{"formula": "MnGe4", "sg": "Im-3m", "xc": "OFR2", "calculated band-gap energy [eV]": 0.00}
{"formula": "Na2In3Br2Cl3", "sg": "Cm, No. 8", "xc": "mBEEF", "remark": "doubtful: it includes the strain energy of another functional's geometry", "formation energy per atom [eV atom⁻¹]": -1.28}
{"formula": "BaB2GeO6", "sg": "R-3", "xc": "r2SCAN meta-GGA", "average volume per atom [A^3/atom]": 11.7}
{"formula": "BaSrScNbO6", "sg": "Cm", "xc": "DFT (PBEsol)", "remark": "doubtful", "hole conductivity effective mass (directional harmonic mean) [m0]": 1.994}
{"formula": "Pd", "xc": "SG4", "DOS within ~0.2 eV of E_F [states/eV per atom]": 2.204, "average v_F [10⁵ m/s]": 2.971, "unscreened plasma energy averaged over polarisation directions [eV]": 7.456, "directionally averaged resistivity–mean free path product [10⁻¹⁶ Ω m²]": 4.078, "observed": "plasma energy 5.46 eV (Drude fit by eye to infrared optical constants)"}
{"formula": "GaAl4P4As", "sg": "R3m", "xc": "DFT-LDA", "calculated direct gap E_g,dir [eV]": 1.779}
{"formula": "intermetallic ScRhAg2", "sg": "I4/mmm, No. 139", "xc": "r2SCAN meta-GGA", "calculated band-gap energy [eV]": 0.00}
{"formula": "Nb2W2CN3", "sg": "P3m1, No. 156", "xc": "PET-MAD-S 1.6 (machine-learned potential)", "lowest zone-centre optic mode frequency (negative when imaginary) [cm-1]": 98.27}
{"formula": "Pb2MnO2Cl2", "sg": "I4/mmm, No. 139", "xc": "HSE06 hybrid DFT", "calculated band-gap energy [eV]": 0.00}
{"formula": "CaTlSbCl6", "sg": "P312, No. 149", "xc": "DFT (PBEsol)", "hole conductivity effective mass (directional harmonic mean) [m0]": 1.450, "arithmetic mean of the Voigt and Reuss shear moduli [GPa]": 5.52, "aggregate Young's modulus Y (VRH) [GPa]": 14.85, "c11 [GPa]": 30.89, "c12 [GPa]": 19.69, "c13 [GPa]": 12.04}
{"formula": "tantalum tungsten boride TaW3B4", "sg": "Pmm2, No. 25", "xc": "DFT (PBEsol)", "intrinsic resistivity at 300 K [uOhm cm]": 12.9}
{"formula": "intermetallic W5Ru", "sg": "Cmmm, No. 65", "xc": "DFT (PBEsol)", "longitudinal sound velocity v_l (polycrystalline) [km/s]": 5.181, "S-wave velocity of the polycrystalline material [km/s]": 2.671, "Debye temperature from elastic constants [K]": 357.9}
{"formula": "radium strontium palladium oxide RaSrPd2O6", "sg": "P3m1, No. 156", "xc": "r2SCAN meta-GGA", "relative permittivity ε_r (electronic contribution, averaged over directions)": 5.207, "zero-frequency electronic refractive index (directional average)": 2.282}
{"formula": "Sb3Se2", "sg": "R-3m, No. 166", "case": "ε_biax = -2.4% in the (0001) plane", "xc": "DFT (PBEsol)", "remark": "doubtful", "strain energy per atom [meV atom⁻¹]": 5.976}
{"formula": "zirconium tantalum titanium germanide Zr4Ta3TiGe4", "sg": "I-42m, No. 121", "xc": "HSE06 hybrid DFT", "DOS within ~0.4 eV of E_F [states/eV per atom]": 0.393, "arithmetic mean of the Voigt and Reuss shear moduli [GPa]": 82.56, "aggregate Young's modulus Y (VRH) [GPa]": 210.8, "c11 [GPa]": 348.6, "c12 [GPa]": 30.77, "c13 [GPa]": 82.60}
{"formula": "intermetallic YMgLa2", "sg": "Fm-3m, No. 225", "xc": "MACE-MPA-0 (machine-learned potential)", "remark": "without LO-TO splitting", "highest optical phonon frequency at Γ [cm-1]": 177}
{"formula": "SnGe", "sg": "P3m1", "xc": "HSE06 hybrid DFT", "remark": "without LO-TO splitting", "highest optical phonon frequency at Γ [cm-1]": 245}
{"formula": "sodium magnesium hafnium telluride Na2MgHfTe4", "sg": "P2/m, No. 10", "xc": "PET-OMAD-S (machine-learned potential)", "formation energy per atom [eV atom⁻¹]": -0.87}
{"formula": "Hf2ZrN4", "sg": "C2/m", "xc": "DFT-LDA", "m_e* [m0]": 0.58}
{"formula": "Al6As5Sb", "sg": "P3m1, No. 156", "case": "ε_biax = -1.5% in the (0001) plane", "xc": "GFN1-xTB (tight binding)", "average volume per atom [A^3/atom]": 21.8}
{"formula": "Ge2BiSbSe5", "sg": "Cm, No. 8", "case": "uniaxial strain ∥ [100]: -0.5%", "xc": "optB86b-vdW", "remark": "doubtful: the gap is so narrow that the bands may be crossed or inverted", "calculated direct gap E_g,dir [eV]": 0.342}
{"formula": "Sc2MnCo2Sn", "sg": "P-3m1", "xc": "AM05", "magnetic moment [μ_B/atom]": 0.70}
{"formula": "In4Al2As3P3", "sg": "P3m1", "xc": "DFT (PBEsol)", "m_e* [m0]": 0.06}
{"formula": "sodium gold telluride NaAuTe", "sg": "F-43m, No. 216", "xc": "PET-MAD-S 1.6 (machine-learned potential)", "formation energy per atom [eV atom⁻¹]": -0.55}